First-principles data

rev-vdW-DF2 gives tetragonal zircon bismuth orthovanadate a polycrystalline shear modulus G of 35.4 GPa, a Young's modulus (isotropic average) of 96.6 GPa, a Poisson's ratio of a randomly oriented polycrystal of 0.363, an elastic stiffness constant C11 of 197 GPa, an elastic stiffness constant C12 of 42.4 GPa and an elastic stiffness constant C13 of 85.2 GPa.

r2SCAN+D3 predicts that corundum-type vanadium trioxide [R-3c, #167] has a polycrystalline shear modulus G of 92.6 GPa, a Young's modulus (isotropic average) of 242 GPa, a Poisson's ratio of a randomly oriented polycrystal of 0.307, an elastic stiffness constant C11 of 309 GPa, an elastic stiffness constant C12 of 124 GPa and an elastic stiffness constant C13 of 165 GPa. Experimentally, it has a shear modulus of 80.18 GPa (α-Al2O3 type (trigonal), single crystal, 273 K, Hill average, ultrasonic pulse), a Poisson's ratio of 0.294 (α-Al2O3 type (trigonal), single crystal, 298 K, Hill average, ultrasonic pulse), a C11 of 256 GPa (high-temperature metallic phase, 273 K), a C12 of 71 GPa (trigonal, single crystal, 293 K, ultrasonic) and a C13 of 150 GPa (high-temperature metallic phase, 273 K).

MS2 gives InTlP2Se6 [P-1, #2] a volume of 28 Å^3/atom. Experimentally, it has a volume of 26.06 Å³/atom (175 K, diffraction).

BEEF-vdW predicts that sigma-AlTa2 [P4_2/mnm, #136] has a ΔEf of -0.3 eV atom⁻¹. Experiment gives AlTa2 (P42/mnm) a formation enthalpy of -34.2 kJ/mol (298 K, Knudsen effusion mass spectrometry).

OFR2 predicts that PdErSb [F-43m, #216] has a unit cell dimension a of 6.469 angstrom. Experiment gives it a = 6.472 Å (single crystal, single-crystal X-ray diffraction).

r2SCAN+rVV10 gives CaAl2Si2O7(OH)2·H2O [Cmcm, #63] a unit cell dimension a of 5.802 angstrom, a cell parameter along the b axis of 8.793 angstrom and a lattice constant c of 13.111 angstrom. Experiment gives CaAl2Si2O7(OH)2·H2O (Cmcm) a = 5.847, b = 8.79, c = 13.128 Å (295 K, diffraction, on the paper's own axes).

r2SCAN+rVV10 gives sodium magnesium fluoride (NaMgF3) [Pnma, #62] a unit cell dimension a of 5.465 angstrom, a cell parameter along the b axis of 7.589 angstrom and a lattice constant c of 5.293 angstrom. Experimentally, it has a = 5.487, b = 7.666, c = 5.361 Å (diffraction, on the paper's own axes).

r²SCAN gives Sn2Hg3K2S8 [Aea2, #41] a volume of 28 Å^3/atom. Experimentally, it has a volume of 27.20 Å³/atom (293 K, diffraction).

AFQMC predicts that InBr3 [C2/m] (on the r2SCAN+rVV10 structure) has a cohesive energy (Ec) of 2.73 eV atom⁻¹. Measurements on it find a cohesive energy of 2.59 eV per atom (heats of formation).

r²SCAN predicts that zircon-type thulium orthophosphate (remark: the highest polar mode's) has a νTO(Γ) of 1064 cm^-1.

B3LYP gives inverse spinel ferrosoferric oxide a magnetic moment of 0.6 μB/atom. Experiment gives it a saturation moment per atom of 0.586 μB (inverse spinel, low temperature).

vdW-DF3-opt2 predicts that InPS4 [I-4, #82] has a volume of 24 Å^3/atom. As measured, InPS4 (I-4) has a volume of 23.87 Å³/atom (diffraction).

HSE06+D3 predicts that Ni2SiO4 [Fd-3m] (remark: D3 may have made this false) has a polycrystalline shear modulus G of 112 GPa, a Young's modulus (isotropic average) of 290 GPa, a Poisson's ratio of a randomly oriented polycrystal of 0.302, an elastic stiffness constant C11 of 396 GPa, an elastic stiffness constant C12 of 168 GPa and an elastic stiffness constant C13 of 168 GPa. Experiment gives it a shear modulus of 106 GPa (spinel, single crystal, 298 K), a C11 of 366 GPa (spinel, single crystal, 298 K) and a C12 of 155 GPa (single crystal, 293 K, Brillouin spectroscopy). Experiment gives Ni2SiO4 (olivine, Pnma) a Poisson's ratio of 0.29 (single crystal, 298 K, Hill average of single-crystal constants, Brillouin scattering).

HSE06+D3 gives chalcopyrite ZGP (remark: the highest of several in any direction) an ωLO(Γ) of 430 cm^-1.

BLYP gives indium monotelluride-II a νTO(Γ) of 51.6 cm^-1.

HSE gives chalcopyrite cadmium silicon arsenide (geometry: r2SCAN) (remark: on the structure from r²SCAN) an ε_inf of 10.6. Experiment gives it an electronic permittivity of 11.6 (in the basal plane).